Crystal, Symmetry, Case, measured, Method, Remark, Mean atomic volume [Å3/atom]
zincblende aluminum monophosphide, -, +1% uniaxial strain along [110], -, GFN1-xTB (tight binding), -, 21.6
cadmium monosulfide, P3₁21, -, CdS (F-43m): volume 24.81 Å³/atom (diffraction), Stillinger-Weber (force field), doubtful, 24.3
Hf2Zr3VN6, P-62m, -, -, SevenNet-l3i5 (machine-learned potential), -, 11.6
BaNi₄O₈, R3̄m, -, -, PET-OMat-S (machine-learned potential), -, 13.9
CaGaAlSe₂S₂, P2₁, -1.6% biaxial strain in the (010) plane, -, r²SCAN, -, 23.9
NaScSeTe, R3m, -, -, vdW-DF-C09, -, 25.2
beta-strontium dibromide, Fm3̄m, -, SrBr2 (P4/n): volume 32.08 Å³/atom (diffraction), r²SCAN, -, 33.9
Ca₆S₅Se, C2/m, -, -, vdW-DF3-opt2, -, 23.1
FeIr₂Rh₂, Cm, -, -, PET-OMat-S (machine-learned potential), not the ground state, 13.6
MgCd₅S₆, R3, -, -, OFR2, -, 24.5
MgCdTe₂, R3m, -, -, HSE, -, 34.5
Mn₅Fe, P6̄2m, -, -, MEAM (force field), -, 12.3
InAl2Sb3, Imm2, -, -, r2SCAN+D3(BJ), -, 30.7
Cu₂HgPbS₄, I4̄2m, at 1 GPa, -, HSE, -, 21.9
Li₂Tl₂STe₃, C2, -1% biaxial strain in the (001) plane, -, MACE-MPA-0 (machine-learned potential), -, 31.3
Ba₄FeCuO₆, C2/m, -, -, r²SCAN, -, 17.5